Simulation summary

* TiSn2Se6, sheet, +1% biaxial strain in its plane: r²SCAN EA 5.77 eV
* Ru5Co3 (space group Im-3m, cubic): r²SCAN density of electronic states g(E) within roughly 0.2 eV on either side of the Fermi level 0.837 states/eV per atom, spin polarisation in the vicinity of the Fermi level -26.69 %, largest local spin magnetic moment μ_spin 2.302 μB
* Nb6C5N (space group P-31m, trigonal), -0.5% biaxial strain in the (0001) plane: r²SCAN strain along the (0001) plane normal 0.301 %
* MoFeGa (space group I4mm): HSEsol (remark: doubtful) theoretical band gap 0.00 eV
* 1T-chromium ditelluride: TPSS magnetization M 0.84 μB/atom [experimental value: saturation moment per atom = 0.7 μB (magnetisation)]
* MnPd4Pt (space group C2/m, monoclinic), +2% biaxial strain in the (001) plane: GGA-PBEsol density of electronic states g(E) within roughly 0.4 eV on either side of the Fermi level 1.106 states/eV per atom, largest local spin magnetic moment μ_spin 3.939 μB, E_strain 12.24 meV atom⁻¹, mean biaxial stress (tension positive) 6.260 GPa
* SrCd2Pt (space group Cmcm, orthorhombic): GGA-PBEsol Debye temperature (elastic) 191.3 K
* C10H6N2O2 (space group P-1, triclinic): PET-OMAD-S+D3(BJ) (machine-learned potential) incompressibility 11 GPa
* Fe5PtNi6 (space group Cmmm, orthorhombic): PBEsol+DMFT largest persistent d-electron local moment in the paramagnet 2.344 μB, largest unscreened (instantaneous) d-shell local moment 2.645 μB
* ordered AlSe0.5S0.5 (space group P-6m2, hexagonal): rev-vdW-DF2 lowest optical-branch frequency at the BZ center (negative for an imaginary mode) 25.25 cm-1
* anatase TiO2 (space group I41/amd): optB88-vdW conduction-band effective mass 0.59 m_0 [experimental value: electron mass = 1 m_e (anatase, approximate)]
* LiHf2Cl6 (space group P-31m, trigonal), at 2 GPa: BLYP atomic volume 21.9 A^3/atom
* TiWPt2Al4 (space group Pmm2, orthorhombic), -1% biaxial strain in the (001) plane: optB88-vdW density of electronic states g(E) within roughly 0.2 eV on either side of the Fermi level 0.506 states/eV per atom
* Zn2Sc3AlO8 (space group R-3m, rhombohedral), on the lattice of Zn2Ga3AlO8: LDA conduction-band effective mass 0.51 m_0
* V4CuAgGa2 (space group Pm, monoclinic): HSE density of electronic states g(E) within roughly 0.2 eV on either side of the Fermi level 0.345 states/eV per atom
* In3Sn (space group P63/mmc): LDA (remark: doubtful: it includes the strain energy of another functional's geometry) ΔEf 0.03 eV/atom